revTPSS predicts that Hf2SbAsBi2 (space group P4mm) (remark: doubtful) has a density of states within about 0.4 eV of the Fermi level of 0.274 states/eV per atom.
LAK gives MnPbPd2 (space group Fm-3m) ((001) plane strained biaxially by +1.2%) a magnetic moment of 1.12 μB/atom.
r2SCAN gives Sr3Se2Te (space group P-3m1) a lattice constant a of 4.537 Å, a lattice constant c of 11.15 Å, a density of 4.582 g/cm³ and a mean distance to the nearest neighbour of 3.190 Å.
rev-vdW-DF2 predicts that 4H-S2Sn ((0001) plane strained biaxially by +2%) has an energy relative to the unstrained cell of 7.575 meV/atom and a mean in-plane stress, positive in tension of 2.620 GPa.
r2SCAN+D3(BJ)-ATM gives ZnTe (space group F-43m) a volume of 28.2 Å³/atom. Measurements on it find a volume of 28.08 Å³/atom (diffraction).
PBEsol gives Ca3La2 (space group C2/m) a density of states within about 0.4 eV of the Fermi level of 1.399 states/eV per atom.
PET-MAD-S 1.6 (machine-learned potential) gives Sr2Ga2Al2TeS7 (space group Cm) a volume of 24.8 Å³/atom.
r2SCAN predicts that Ba2O6SnTa (space group P4/mmm) (8 GPa) has a volume of 13.6 Å³/atom.